First-principles data

PET-MAD-S 1.6 (machine-learned potential) run on SrTiPt2In (I-4m2), on the lattice of SrTiPt2Al (remark: without LO-TO splitting) finished: highest Γ-point phonon frequency = 236 cm⁻¹
PET-OMat-S (machine-learned potential) run on W3Mo3Pt2 (P-4m2) finished: bulk elastic modulus = 261 GPa
DFT-HSE06 run on ScGaAl2N4 (Pm), biaxial ε_∥ = -1%, (100) plane finished: theoretical energy gap = 4.46 eV
DD-PBE0 run on SnGeO2 (Pc) finished: theoretical energy gap = 2.71 eV
DSH run on CsMgSbBr6 (P312) finished: theoretical energy gap = 5.09 eV
DFT-HSE06 run on Pb3CdSSe3 (Imm2), biaxial ε_∥ = +0.5%, (001) plane finished: theoretical lowest direct bandgap = 1.592 eV
DFT-PBEsol run on TlCaRhI6 (P312) (remark: without LO-TO splitting) finished: highest Γ-point phonon frequency = 204 cm⁻¹
MACE-MPA-0 (machine-learned potential) run on KScMnCl6 (P312) (remark: doubtful: it relaxed to a cell whose proportions differ from the given one's by over 8%) finished: formation energy per atom = -1.87 eV atom⁻¹
DFT-PBEsol run on NbRuAl (Cmcm) (remark: without LO-TO splitting) finished: highest Γ-point phonon frequency = 466 cm⁻¹
DFT-r2SCAN run on MgPt2In (I4/mmm) finished: average DOS within approximately ±0.2 eV of the Fermi level = 0.232 states/eV per atom, Fermi velocity averaged over the Fermi surface = 10.64 10⁵ m/s
GW (G0W0@HSE06) run on trizinc divanadate (P-1) finished: theoretical energy gap = 5.21 eV [expt.: Zn3V2O8 (Cmce): band gap 2.96 eV (powder, UV-vis absorption edge with integrating sphere)]
SCAN run on Nb4CuSn (I422), using the Nb4CuGa cell parameters finished: average DOS within approximately ±0.2 eV of the Fermi level = 0.705 states/eV per atom
DFT-HSE06 run on PrNiC2 (Amm2) finished: theoretical energy gap = 0.00 eV
rVV10 run on Ti2Pt2S3Se5 (Pm), +2.25% uniaxial deformation along [001], cell otherwise fixed (remark: without LO-TO splitting) finished: highest Γ-point phonon frequency = 310 cm⁻¹
PET-OMat-S (machine-learned potential) run on Ta2Pd (I4/mcm) finished: lowest zone-center optical phonon frequency (negative if imaginary) = 70.38 cm⁻¹
PET-OMat-S (machine-learned potential) run on PtPbF6 (R-3) finished: average volume per atom = 17.2 Å^3/atom